{"compound": "C14H15NO3", "space_group": "P21", "method": "HSE", "theoretical bandgap [eV]": 5.0}
{"compound": "Y3Pd12Ga", "space_group": "P4/mmm", "method": "r²SCAN", "theoretical bandgap [eV]": 0.0}
{"compound": "YSc2S4", "space_group": "Cmcm", "method": "HSE", "theoretical bandgap [eV]": 0.0}
{"compound": "Ca3Ge(SO4)2(OH)6·3H2O", "space_group": "P63/mmc", "method": "HSE", "theoretical bandgap [eV]": 6.8}
{"compound": "CaB6O10", "space_group": "P21/c", "method": "HSE", "theoretical bandgap [eV]": 7.7}
{"compound": "RbAm2Cl8", "space_group": "C2/m", "method": "r2SCAN+rVV10", "theoretical bandgap [eV]": 0.0}
{"compound": "Ba4IrSe", "space_group": "C2/m", "method": "r2SCAN+rVV10", "theoretical bandgap [eV]": 0.0}
{"compound": "GaAl3N4", "space_group": "Pmn21", "method": "GW (G0W0 from r2SCAN)", "theoretical bandgap [eV]": 5.6, "observed": "GaAl3N4 (alloy, P63mc): band gap 5.2 eV (film, doped, 295 K, photoluminescence)"}
{"compound": "Sr4Cu2Fe3O8Se2", "space_group": "I4/mmm", "method": "HSE", "theoretical bandgap [eV]": 0.0}
{"compound": "Nb5Mo3", "space_group": "P4/mmm", "method": "r²SCAN", "theoretical bandgap [eV]": 0.0}
{"compound": "Mg3HfTi2N6", "space_group": "C2/m", "method": "r²SCAN", "theoretical bandgap [eV]": 0.9}
{"compound": "Dy6TeO12", "space_group": "R-3", "method": "HSE", "remark": "4f levels left out", "theoretical bandgap [eV]": 4.6}
{"compound": "Fr4BeBi2", "space_group": "R-3m", "method": "r2SCAN+rVV10", "theoretical bandgap [eV]": 0.5}
{"compound": "CuScTe2", "space_group": "R3m", "method": "HSE", "theoretical bandgap [eV]": 0.7}
{"compound": "YAg5", "space_group": "F-43m", "method": "r²SCAN", "theoretical bandgap [eV]": 0.0}
{"compound": "AcCO", "space_group": "C2/m", "method": "HSE", "theoretical bandgap [eV]": 4.6}